First-principles data

Calculations on Ti₂ZrMoC₄ (space group #12) (-1.5% isotropic strain within the (001) plane) with LDA yield an average volume per atom of 10.2 Å^3/atom.
Calculations on MgCd₂SeTe₂ (space group #8) (+1.5% [010] uniaxial strain) with r2SCAN+D4 yield an average volume per atom of 32.2 Å^3/atom.
With PBE, we obtain for β-Ge₃N₄ (space group #176) (+1% [0001] uniaxial strain) a strain energy of 1.324 meV/atom and a σ_uniaxial (tensile > 0) of 3.454 GPa.
With r2SCAN, we obtain for HfZr2TiO8 (space group C222) (C222 order with 50% unlike pairs) an energy measured from that of the C222 ordering with an unlike-pair fraction of 100% of 0.604 meV/atom.
In the lab, Sb2SeTe2 (R-3m) shows a highest zone-centre phonon of 168 cm⁻¹ (rhombohedral tetradymite-type, 300 K, polarised micro-Raman). With LDA, we obtain for tetradymite-type Sb₂SeTe₂ (remark: without LO-TO splitting) a highest optical phonon frequency at Γ of 180 cm^-1.
With PBE+D4, we obtain for Cs₂LiSbI₆ (space group #225) (-1.5% isotropic strain within the (001) plane) a theoretical direct gap Eg,dir of 2.050 eV.
Calculations on an atomically thin sheet of CuSnO₂ with PBEsol yield an a-axis length of 3.782 angstrom, a mean nearest-neighbor separation of 1.998 angstrom and a height difference Δz between the highest and lowest atoms of 1.517 angstrom.
With PBE, we obtain for Ga₂AlAs₃ (space group #44) (+0.8% [010] uniaxial strain) a harmonic average of the effective mass of holes over crystal directions of 0.104 m_0, a strain energy of 0.473 meV/atom and a σ_uniaxial (tensile > 0) of 0.815 GPa.
Calculations on CdZn₅S₃Se₃ (space group #156) with MACE-MPA-0 (machine-learned potential) (remark: without LO-TO splitting) yield a highest optical phonon frequency at Γ of 308 cm^-1.
With HSE06@PBE, we obtain for a sheet of SnBi2Te4 a CBM depth below vacuum of 4.11 eV.
Calculations on an atomically thin sheet of ZrSnSe₄ with r2SCAN yield a WF of 6.05 eV.
Calculations on HfGeSi₂O₈ (space group #6) with PBEsol yield a lowest optical-branch frequency at the BZ center (negative for an imaginary mode) of 122.5 cm^-1.
In experiments on TiO2 (anatase, I41/amd) at ambient pressure, the electron mass is 1 m_e (single crystal). With WC, we obtain for TiO₂ (space group #227) (1.5 GPa) a me* of 0.92 m_0.
With PBEsol, we obtain for CaHgGeSb₂ (space group #187) a DOS near EF (about ±0.2 eV) of 0.561 states/eV per atom.
Calculations on Hf₃Ru₂CoAs₃ (space group #38) (ε_biax = +1.5% in the (001) plane, all other strains zero) with WC yield a DOS near EF (about ±0.2 eV) of 0.517 states/eV per atom.
With B3LYP, we obtain for YScGaN₃ (space group #156) a theoretical direct gap Eg,dir of 3.428 eV.
Calculations on KIn₂CSb (space group #99) with PET-OMat-S (machine-learned potential) (remark: without LO-TO splitting) yield a highest optical phonon frequency at Γ of 350 cm^-1.
With LDA, we obtain for V₃Co₃SnGeSi₂ (space group #6) (remark: doubtful: it includes the strain energy of another functional's geometry) a ΔHf of -0.31 eV per atom.
Calculations on SnSi4Ge5 (space group R3m) (+2% biaxial strain in the (0001) plane, other dimensions held) with MACE-MPA-0 (machine-learned potential) yield a strain energy of 8.730 meV/atom and a direction-averaged in-plane stress σip (positive for tension) of 2.874 GPa.
Measurements on GeO2 (P42/mnm) find a band gap of 4.68 eV (rutile, 10 K, optical absorption). With LDA, we obtain for rutile GeO₂ (space group #136) a theoretical direct gap Eg,dir of 1.864 eV.
Calculations on GaAlNP (space group Pmm2) (-1.5% uniaxial strain along [100]) with PBEsol (remark: doubtful) yield a DOS near EF (about ±0.2 eV) of 0.067 states/eV per atom.
With PBE, we obtain for HfNb₃O₈ (space group #71) (-3% isotropic strain within the (001) plane) a theoretical energy band gap of 0.00 eV.
With MACE-MPA-0 (machine-learned potential), we obtain for ordered Sc₀.₅In₀.₅N (space group #166) ([0001] axis strained by -4.5%, remaining dimensions unchanged) a lowest optical-branch frequency at the BZ center (negative for an imaginary mode) of 125.8 cm^-1.
As measured, unstrained FeCr2O4 (Fd-3m) has a volume of 10.50 Å³/atom (diffraction). Calculations on FeCr₂O₄ (space group #227) (-2% isotropic strain within the (001) plane) with MACE-MPA-0 (machine-learned potential) yield an average volume per atom of 11.0 Å^3/atom.
Calculations on Si₂CGe (space group #156) (+0.8% [112̄0] uniaxial strain) with PBEsol yield an average lateral strain of -0.300 %.
In the lab, HgSe (F-43m) shows a volume of 28.15 Å³/atom (diffraction). Calculations on zinc blende HgSe (space group #216) with PET-MAD-S 1.6 (machine-learned potential) yield an average volume per atom of 29.8 Å^3/atom.
Calculations on Sc₂InAl₃N₆ (space group #8) with PET-OMat-S (machine-learned potential) yield a bulk modulus B0 of 188 GPa.
With PBE, we obtain for La₄Ni₃O₈ (space group #139) (+2% isotropic strain within the (001) plane) an out-of-plane strain ε⊥ for the (001) orientation of -1.162 %.
With SevenNet-l3i5 (machine-learned potential), we obtain for Li2Ni3NbO8 (space group P63mc) (-4.5% biaxial strain in the (0001) plane) a strain energy of 25.18 meV/atom and a direction-averaged in-plane stress σip (positive for tension) of -9.128 GPa.
With SevenNet-0 (machine-learned potential), we obtain for NdNiPdAl3 (space group P63/mmc) (-1.5% biaxial strain in the (0001) plane) a strain energy of 4.557 meV/atom and a direction-averaged in-plane stress σip (positive for tension) of -2.884 GPa.
With HSE06@PBE, we obtain for SnSi3O8 (space group C2/m) (+4.5% shear strain between [100] and [010]) a theoretical energy band gap of 4.98 eV.
Calculations on Si₂CO₆ (space group #5) with PBE+rVV10L (remark: doubtful: it includes the strain energy of another functional's geometry) yield a ΔHf of -2.17 eV per atom.